Formula; Space group; System; Method; Remark; Result; lab value
In2AlP2As; Cm; -; PBEsol; -; mean electron effective mass 0.08 m_e; -
rhombohedral InAl3BAs5; No. 160; -; HSE06; -; calculated band gap 0.3 eV; -
orthorhombic dicobalt nitride (Co2N); No. 58; -; r²SCAN; -; volume 9 Å³/atom; volume = 9.52 Å³/atom (diffraction)
orthorhombic La2Lu2SiGeO; No. 63; -; SevenNet-l3i5 (machine-learned potential); -; "shear modulus (Hill average) 33.73 GPa; Young's modulus (Hill average) 90.43 GPa; highest zone-centre vibration of the computed cell 327.8 cm⁻¹; energy relative to the I4mm order 1.821 meV/atom; Poisson's ratio (Hill average) 0.341; longitudinal speed of sound in a polycrystal 4.282 km/s"; -
monoclinic In2GaPAs2; No. 6; -; HSE06; -; calculated band gap 0.6 eV; -
NiCu3; Pmm2; on the lattice of AuCu3; PBEsol; -; "density of states within about 0.2 eV of the Fermi level 0.639 states/eV per atom; mean Fermi velocity 4.015 10⁵ m/s"; -
orthorhombic Ba2ZnS3; No. 62; -; GW (G0W0 from r2SCAN); -; calculated smallest direct gap 3.188 eV; band gap = 3.18 eV (powder, optical absorption spectrum)
orthorhombic gallium niobate (GaNbO4); No. 65; -; PBEsol; -; formation energy -2.4 eV/atom; -
SnB2VO6; R-3; -0.8% uniaxial strain along [0001]; PBEsol; -; volume 11 Å³/atom; -
LiRhCo2C; P4/mmm; -; rSCAN; doubtful; volume 11 Å³/atom; -
tetragonal dicobalt arsenide (Co2As); No. 139; -; PBEsol; -; volume 12 Å³/atom; Co2As (P-62m): volume = 12.40 Å³/atom (diffraction)
triclinic C8H24N6NiO4; No. 2; -; r2SCAN+rVV10; doubtful; hole mass (harmonic mean over directions) 3.501 m_e; -
cubic In2Ge; No. 225; -; WC; -; mean Fermi velocity 9.069 10⁵ m/s; -
tetragonal MnPt6Zn; No. 123; -; r²SCAN; -; formation energy -0.5 eV/atom; -
NiSi2; Fm-3m; -1.5% biaxial strain in the (001) plane; r²SCAN; without LO-TO splitting; highest zone-center phonon frequency 351 cm-1; -
monoclinic TaTiW4; No. 12; uniaxial [010] strain of +0.8%; r²SCAN; -; volume 16 Å³/atom; -